First-principles data

PBE gives ordered ZnSe0.5Te0.5 (P3m1) a directional harmonic mean hole mass ⟨1/mh*⟩⁻¹ of 0.224 m0. PBEsol predicts that Pb2CoSe2Te (P3m1) has an E_f of -0.26 eV per atom. PET-OMat-S (machine-learned potential) gives Hf3Si3N8 (R3) a V/N of 11.9 Å^3/atom. MACE-MPA-0 (machine-learned potential) predicts that FeIrNi (Imm2) (remark: not the ground state) has an E_f of -0.02 eV per atom. HSE06@PBE gives Zr3Si3N8 (R3) (ε_biax = +1.2% in the (0001) plane) a theoretical minimum direct energy gap of 3.788 eV. PBE predicts that InLiSe (C2/m) (at 4 GPa) has an average DOS within approximately ±0.4 eV of the Fermi level of 0.148 states/eV per atom. PBE0 gives Sr3ZrSn2O9 (P-3m1) a theoretical minimum direct energy gap of 5.497 eV. PBEsol predicts that Ba4HfSnO8 (C2/m) has a theoretical E_gap of 3.39 eV. SCAN predicts that a 2D sheet of NbOBrI has a theoretical minimum direct energy gap of 1.253 eV. HSE06@PBE predicts that orthorhombic MgSiN2 (Pna21) (+1.6% biaxial strain in the (001) plane) has a theoretical minimum direct energy gap of 5.506 eV. Measurements on MgSiN2 (Pna21) find a smallest direct gap of 6.35 eV (film, optical transmittance). PBEsol predicts that IrCo2NiAl4 (Pmmm) ((001)-plane biaxial strain: -2.25%, cell clamped out of plane) has an average DOS within approximately ±0.2 eV of the Fermi level of 0.469 states/eV per atom, a highest spin moment of any atom of 0.043 μ_B, an elastic strain energy of 17.57 meV per atom and a ⟨σ∥⟩ (tension positive) of -10.57 GPa. PBEsol gives NiFe (R-3m) an average DOS within approximately ±0.2 eV of the Fermi level of 0.915 states/eV per atom, a ⟨vF⟩ of 3.450 10⁵ m/s, a spin polarisation of the electronic states near the Fermi level of -43.60 % and a highest spin moment of any atom of 2.382 μ_B. Experiment gives NiFe (alloy, Fm-3m) an ordered moment of 2.6 μB (for Fe, neutron diffuse scattering). PET-OMat-S (machine-learned potential) predicts that TaSi5C5Sn (P3) (+3% uniaxial strain parallel to [11-20]) has a V/N of 12.6 Å^3/atom. PBE gives Ag4VO4 (I-4) ((100)-plane biaxial strain: +1%, cell clamped out of plane) an elastic strain energy of 1.521 meV per atom and a ⟨σ∥⟩ (tension positive) of 1.519 GPa. PBE predicts that BaScGeH (P-6m2) (remark: without LO-TO splitting) has a highest optical phonon frequency at Γ of 739 cm-1. PBE predicts that CsNaCd8Sb6 (Pmmm) (on the lattice of CsNaCd8Bi6) has an average DOS within approximately ±0.4 eV of the Fermi level of 0.188 states/eV per atom. MACE-MPA-0 (machine-learned potential) gives ordered Ge0.75Sn0.25Se0.875Te0.125 (Pm) (ε_biax = -1.5% in the (001) plane) an elastic strain energy of 1.643 meV per atom and a ⟨σ∥⟩ (tension positive) of -0.670 GPa. PET-OMat-S (machine-learned potential) predicts that Pd2NiSi6 (I4/mmm) (remark: without LO-TO splitting) has a highest optical phonon frequency at Γ of 345 cm-1. PBE+D3 gives In5AlP6 (Cm) (-2% uniaxial strain parallel to [001]) a directional harmonic mean hole mass ⟨1/mh*⟩⁻¹ of 0.181 m0. PBEsol predicts that ordered GeS0.5Se0.5 (R-3m) has a bulk modulus of 69 GPa. PBE0 gives Tl2LiInCl6 (P-3m1) (under an applied pressure of 2 GPa) a theoretical E_gap of 5.28 eV. rev-vdW-DF2 predicts that SbNbC2 (P63mc) has an E_f of 0.75 eV per atom. PBEsol predicts that HfMoN2 (P-6m2) (remark: doubtful) has a mean Mo-site bond distance (CN = 4) of 2.109 Å. PBEsol predicts that ordered Sn0.5Ge0.25Si0.25 (Pmm2) (ε_biax = +1.5% in the (100) plane) has an average DOS within approximately ±0.2 eV of the Fermi level of 0.088 states/eV per atom, an elastic strain energy of 4.275 meV per atom and a ⟨σ∥⟩ (tension positive) of 1.612 GPa. PBE gives SrHfSb2Se2 (P4mm) (remark: without LO-TO splitting) a highest optical phonon frequency at Γ of 176 cm-1. PW91 gives KMgP (P4/nmm) an E_f of -0.75 eV per atom. MS2 predicts that FeCoNi2B2 (Fmm2) has an average DOS within approximately ±0.2 eV of the Fermi level of 0.534 states/eV per atom, a spin polarisation of the electronic states near the Fermi level of -40.00 % and a highest spin moment of any atom of 2.367 μ_B. HSE06@PBE predicts that ordered ZnS0.5Se0.5 (P3m1) has a theoretical minimum direct energy gap of 2.350 eV. PET-OMat-S (machine-learned potential) gives CaMoTe2Cl (I-4m2) (remark: doubtful: it relaxed to a cell whose proportions differ from the given one's by over 8%) an E_f of -0.66 eV per atom. PBEsol gives ordered Cd0.5Hg0.5Te (P3m1) a lowest zone-centre optic mode frequency (negative when imaginary) of 22.24 cm-1. PBEsol predicts that BaFe2PbO6 (P4/mmm) (ε_biax = -2.4% in the (001) plane) has a V/N of 11.2 Å^3/atom. LDA gives a sheet of ZrSnS2Se2 a work function Φ of 6.34 eV.